Computed values

Ba₃Sr₂Al₉ (R3m) | DFT (PBE) | formation energy per atom: -0.23 eV/atom
CuIn2 (C2/m), (010) surface, 5.3 Å film | DFT-LDA | computed VBM–CBM gap: 0.00 eV
In₃PSb₂ (010) (Imm2), film 13.4 angstroms in thickness | DFT (PBEsol) | mean nearest-neighbor separation: 2.636 angstrom | z_max − z_min of the slab's atomic positions: 11.68 angstrom | closest atom–atom distance: 2.524 angstrom
Li₂MnO₂ (P3̄m1) | LAK | maximum spin magnetic moment on a single atom: 4.501 Bohr magnetons
chalcostibite-type copper antimony diselenide (010), film 4.0 angstroms in thickness | SevenNet-l3i5 (machine-learned potential) | γ_surf: 0.09 J m-2
Al₇Te₁₀ (R32), point defect Si_Al (site 3 of 3), 1 in every 14 substituted | r2SCAN meta-GGA | total spin moment per cell: 1 Bohr magnetons | maximum spin magnetic moment on a single atom: 0.172 Bohr magnetons
VRuN (I-4m2), (100) surface, 4.0 Å film | r2SCAN meta-GGA (remark: doubtful: it includes the strain energy of another functional's geometry) | γ_surf: 1.75 J m-2
cubic columbium carbide (001), film 4.4 angstroms in thickness | DFT (PBE) | DOS within ~0.2 eV of EF: 0.357 states/eV per atom
SrNi₂Ge₂ (100) (I4/mmm), film 6.2 angstroms in thickness | vdW-DF-C09 | DOS within ~0.2 eV of EF: 0.545 states/eV per atom
ScSbSeTe₂ (R3m), freestanding sheet, 1-layer slab | PBE+D3(BJ) | harmonic average of the effective mass of holes over crystal directions: 0.318 m₀
ScTaAl₂ (100) (Pmn2₁), film 5.7 angstroms in thickness | DFT (PBEsol) | DOS within ~0.2 eV of EF: 0.895 states/eV per atom
bismuth oxyselenide (I4/mmm), neutral point defect V_Bi, vs. pure elements, 25 atoms/cell | PBEsol+D3 (remark: doubtful: it includes the strain energy of another functional's geometry) | formation energy: 5.33 eV
rock-salt ZrN (Fm-3m), (001) surface, 18.2 Å film | SevenNet-l3i5 (machine-learned potential) | γ_surf: 1.22 J m-2
Cu2AlGaS4 (P-3m1), neutral F interstitial, 32-atom cell | DFT (PBE) | total spin moment per cell: 0.984 Bohr magnetons | maximum spin magnetic moment on a single atom: 0.183 Bohr magnetons
GeHfO₄ (P6₃mc) | HSE06@PBE | computed largest eigenvalue gap in the neighborhood of the Fermi level: 6.208 eV | computed energy gap between occupied and unoccupied states: 6.208 eV
Zn3SeTe2 (P3m1) | PBE+SOC | computed Eg (direct): 0.371 eV
RuIr (P4/mmm), (110) surface, 5.7 Å film | DFT-LDA | work function Φ: 5.25 eV
Y₄Ni₃PtSb₄ (P4̄3m) | DFT (PBE) | VRH shear modulus G: 52.43 GPa | Young's modulus (Voigt–Reuss–Hill average): 132.2 GPa | highest Gamma-point phonon wavenumber of the calculated cell: 206.7 cm-1 | ΔH_mix relative to YNiSb (F4̄3m) and YPtSb (F4̄3m): 9.540 meV atom⁻¹ | ν (Hill average): 0.261 | longitudinal sound velocity vl (polycrystalline): 4.627 km/s
D03-ordered triiron aluminide | WC (remark: doubtful: the average over energy may be far from the value at the Fermi level itself, and can even change the other way) | DOS within ~0.4 eV of EF: 1.063 states/eV per atom | spin polarization near the Fermi level: -15.12 %
La3Y3Nb2O14 (C2) | WC (remark: doubtful: it includes the strain energy of another functional's geometry) | formation energy per atom: -3.45 eV/atom
TaWN₂ (112̄0) (P3m1), film 9.1 angstroms in thickness | r2SCAN meta-GGA | DOS within ~0.2 eV of EF: 0.393 states/eV per atom
InGa₂AsSb₂ (P3m1), point defect Se_Sb (next to 1 Ga and 3 In), 1 in every 8 substituted | r2SCAN meta-GGA | lattice constant a: 4.329 angstrom | cell length c: 10.62 angstrom | avg. dopant–NN distance (4 neighbors): 2.708 angstrom | relative change in mean atomic volume: -0.520 %
In₃PAs₂ (110) (C222₁), film 17.1 angstroms in thickness | HSEsol | computed Eg (direct): 1.399 eV [expt.: bulk In3PAs2 (alloy, F-43m): band gap = 0.7 eV (0 K, transmission edge and photoluminescence)]
ordered WS₁.₅Se₀.₅ (Pm), freestanding sheet, 2L | HSE06@PBE | computed Eg (direct): 2.026 eV